CsSmSiS4 (P212121): theory against experiment

Volume. Calculations give 26.94 Å³/atom with r2SCAN+rVV10, 28.18 Å³/atom with HSE06, 27.84 Å³/atom with r2SCAN and 26.83 Å³/atom with HSEsol. Measurements give 27.34 Å³/atom (diffraction).